Calculated properties

[DFT-PBEsol] Ir₃ZnGa₂(110) (space group P4/mmm, No. 123), film thickness 4.3 Å: work function Φ = 5.02 eV
[r2SCAN+SOC] CaPt₄Ga₆ (space group P6̄m2, No. 187), Al atom occupying a Ga lattice site (Al_Ga) (5-fold site), 1/18 substitution: N(E) within ~0.4 eV of EF = 0.358 states/eV per atom
[DFT-HSE06] TiMnO₄ (space group P2/c, No. 13), neutral Ti vacancy defect (Vac_Ti), 24-atom simulation cell (remark: not the ground state; doubtful): calculated width of the largest electronic gap close to EF = 0.956 eV, calculated HOMO-LUMO gap = 0.956 eV, net μ_spin per cell = 8 Bohr magnetons, highest spin magnetic moment among all atomic sites = 2.663 Bohr magnetons
[DFT-PBEsol] Fe₂Co₅Ni₂Si(110) (space group P4/mmm, No. 123), film thickness 6.9 Å: surface energy σ = 2.56 J m⁻²
[DFT-r2SCAN] La8Sb5Te (space group I-4), Pb substituting for Sb (site 2 of 2), 1 in 10: N(E) within ~0.4 eV of EF = 0.919 states/eV per atom
[DFT-HSE06] SrHf29Si18 (space group Cm): N(E) within ~0.4 eV of EF = 0.368 states/eV per atom
[r2SCAN+D3(BJ)] MgAu2F8 (space group P21/c): calculated width of the largest electronic gap close to EF = 2.543 eV, calculated HOMO-LUMO gap = 2.543 eV
[DFT-HSE06] Mn₄Al₁₃Si₄ (space group I4̄m2, No. 119): N(E) within ~0.4 eV of EF = 0.340 states/eV per atom, spin polarization near EF = 2.89 %, highest spin magnetic moment among all atomic sites = 3.111 Bohr magnetons
[DFT-r2SCAN] HfZr₂(001) (space group Cmcm, No. 63), film thickness 10.1 Å: average nearest-neighbour interatomic distance = 3.021 Å, extent of the slab's atomic coordinates along the surface normal = 7.510 Å, minimum distance between any two atoms = 3.010 Å
[DFT-PBEsol] SrLaRh2N2 (space group P-4m2), C substituting for N, 1 in 8 (remark: doubtful): substitution energy E_sub = 1.59 eV
[mBEEF] TiNb₂Mn₃ (space group P4/mmm, No. 123): N(E) within ~0.2 eV of EF = 0.471 states/eV per atom, highest spin magnetic moment among all atomic sites = 0.000 Bohr magnetons
[DFT (LDA)] karrooite (MgTi2O5) (space group Cmcm), Ir substituting for Mg, 1 in 6 (remark: doubtful: it includes the strain energy of another functional's geometry): substitution energy E_sub = 7.92 eV
[DFT-PBEsol] wolframite-type NiMoO4 (space group P2/c), Cu substituting for Mo, 1 in 4 (remark: not the ground state; doubtful: the cell isn't fully relaxed): net μ_spin per cell = 2.96 Bohr magnetons, highest spin magnetic moment among all atomic sites = 0.865 Bohr magnetons
[DFT (LDA)] InGaZnO₄ (space group R3m, No. 160), Rh atom occupying a Ga lattice site (Rh_Ga), 1/4 substitution (remark: doubtful): calculated width of the largest electronic gap close to EF = 0.326 eV; vs expt.: undoped InGaZnO4 (R-3m): band gap 3.27 eV (powder, optical gap)
[DFT-r2SCAN] Pd₅InGe (space group P4/mmm, No. 123), Zn atom occupying a Pd lattice site (Zn_Pd) (12-fold site), 1/20 substitution: substitution energy E_sub = -0.14 eV
[HSE06+D3(BJ)] CdI2-type SiS₂, Nb atom occupying a Si lattice site (Nb_Si), 1/9 substitution: calculated width of the largest electronic gap close to EF = 0.872 eV, calculated HOMO-LUMO gap = 0.149 eV, net μ_spin per cell = 1 Bohr magnetons, highest spin magnetic moment among all atomic sites = 0.623 Bohr magnetons
[SOGGA] SrIrIn₂Ga₂ (space group Pmma, No. 51), neutral Ir self-interstitial (Irᵢ), 24-atom simulation cell: N(E) within ~0.4 eV of EF = 0.222 states/eV per atom
[MACE-MPA-0 (machine-learned potential)] Ba₂LaAcO₄I₂ (space group Amm2, No. 38): atomic volume = 27.3 Å^3/atom
[DFT-HSE06] In₆P₂As₃Sb (space group C2, No. 5), Se atom occupying a P lattice site (Se_P) (site 1 of 2), 1/6 substitution (remark: doubtful: it includes the strain energy of another functional's geometry): substitution energy E_sub = -0.04 eV
[vdW-DF3-opt2] NbRuRhAl(110) (space group P4mm, No. 99), film thickness 4.2 Å: N(E) within ~0.2 eV of EF = 0.708 states/eV per atom
[r2SCAN+D3(BJ)-ATM] orthorhombic perovskite ScAlO₃: calculated width of the largest electronic gap close to EF = 5.224 eV, calculated HOMO-LUMO gap = 5.224 eV
[optB88-vdW] Au3In (space group Pmmn), (001) surface, 15.4 Å film: N(E) within ~0.2 eV of EF = 0.307 states/eV per atom
[HSE12] CaHe2ZrF6 (space group Fm-3m), (110) surface, 12.1 Å film: calculated Eg = 8.64 eV
[DFT-r2SCAN] Co3Cu4 (space group R3m), Au substituting for Cu (site 3 of 4), 6.25% Au: N(E) within ~0.4 eV of EF = 0.545 states/eV per atom, spin polarization near EF = -48.35 %, net μ_spin per cell = 21 Bohr magnetons, highest spin magnetic moment among all atomic sites = 1.857 Bohr magnetons